A neutral Ca vacancy in BaCaPt2Ga2 in P-3m1 (24-atom supercell) was studied in HSE03, where its density of states N(E) averaged over approximately EF ± 0.4 eV equals 0.504 states/eV per atom.

A Ni-for-Ru substitution in Y2RuCo in P4/mmm (1 in every 8 substituted) was studied in r²SCAN, where its unit-cell parameter a equals 4.756 Å, its unit cell dimension c equals 3.362 Å, its average bond length at the dopant site (8 nearest neighbors) equals 2.919 Å and its change in cell volume per atom equals -0.154 %.

A Ti-for-Cu substitution in Cu2CdGeTe4 in I-42m (1 in every 8 substituted) was studied in r2SCAN+rVV10 (remark: doubtful: the moment doesn't fit the electron count, so bands are partly filled on this k-mesh), where its total magnetic moment per cell equals 1.471 μB and its largest local spin magnetic moment μ_spin equals 1.362 μB.

Within GW (G₀W₀@r2SCAN), a Sb-for-Sc substitution in scheelite-type ScVO4 in I41/a (1 in every 4 substituted) is found to have a calculated maximum bandgap in the neighbourhood of the Fermi energy of 2.978 eV and a calculated HOMO-LUMO gap of 2.978 eV. As measured, undoped ScVO4 (I41/amd) has an optical gap of 3.49 eV (77 K, lowest band of the luminescence excitation spectrum).

Ru4Cu3Al7 in P4/mmm was studied in PET-OMat-S (machine-learned potential), where its B0 equals 157 GPa.

Mg2ZnCd3Se4Te2 in Cm was studied in HSE06@PBE, where its calculated bandgap energy equals 1.56 eV.

The (0001) surface of Mg2In7 in P-31m (14.4 Å film) was studied in r²SCAN (remark: doubtful), where its density of states N(E) averaged over approximately EF ± 0.2 eV equals 0.390 states/eV per atom.

Zn substituting for Al in TiCu2Al in Fm-3m (1 in 8) was studied in PBEsol, where its energy of substitution equals 0.40 eV.

antifluorite K2Po(111) surface (film 9.6 angstroms in thickness) was studied in WC, where its electron affinity χ equals 1.82 eV.

Within r2SCAN-L, a neutral Te vacancy (site 3 of 4) in Pt5PdTe12 in C2/m (36-atom supercell) is found to have a density of states N(E) averaged over approximately EF ± 0.4 eV of 0.391 states/eV per atom.

Within MACE-MPA-0 (machine-learned potential), a neutral O interstitial defect in TiNbPdZn in P4mm (vs. pure elements, 32 atoms/cell) is found to have an E_f of -3.70 eV.

In4GaAl3Sb8 in Cm was studied in rev-vdW-DF2 (remark: doubtful: it includes the strain energy of another functional's geometry), where its formation energy from the elements equals -0.10 eV per atom.

orthorhombic MnNiGe(010) surface in Pnma (film 5.4 angstroms in thickness) was studied in HSE06, where its magnetic moment per atom equals 1.40 μ_B/atom.

Within PBEsol, a neutral N vacancy (next to 6 Zr) in Zr3TaN4 in R-3m (32-atom supercell) is found to have a density of states N(E) averaged over approximately EF ± 0.4 eV of 0.354 states/eV per atom.

A neutral P vacancy (site 4 of 4) in Fe3CoP4 in Pm (32-atom cell) was studied in PBEsol+DMFT, where its max. long-lived d moment (PM state) equals 0.702 μB and its maximum short-time (τ = 0) d-shell moment equals 1.758 μB.

Within PBEsol, Ba3Ag2Sn2(010) surface in C2/m (film 12.4 angstroms in thickness) is found to have a surface formation energy of 0.64 J/m^2.

InGa2AlP4(11-20) surface in P3m1 (film 5.9 angstroms in thickness) was studied in BLYP+D3(BJ), where its VBM depth below vacuum equals 5.19 eV.

Within HSE06, TlHBr2(100) surface in I4/mcm (film 14.7 angstroms in thickness) is found to have an electron affinity χ of 2.96 eV.

Ba2N2At(010) surface in C2/c (film 4.4 angstroms in thickness) was studied in rev-vdW-DF2, where its E_vac − EF equals 2.16 eV.

Within PET-OMat-S (machine-learned potential), a neutral Ni vacancy (site 2 of 3) in FePt3Ni2 in Cmmm (36-atom cell, from the pure elements) is found to have an E_f of 1.20 eV.

Within HSE12s, InGa4As5(010) surface in Cm (film 8.1 angstroms in thickness) is found to have a VBM depth below vacuum of 5.46 eV.

Y5PdIn4(101) surface in P4/mmm (film 13.8 angstroms in thickness) was studied in HSE06, where its calculated bandgap energy equals 0.00 eV.

Zr3Fe2Ir in P4/mmm was studied in LDA (remark: doubtful: it includes the strain energy of another functional's geometry), where its formation energy from the elements equals -0.40 eV per atom.

Within GLLB-SC, BZrN2Cl(100) surface in I-4m2 (film 3.9 angstroms in thickness) is found to have a calculated bandgap energy of 5.03 eV.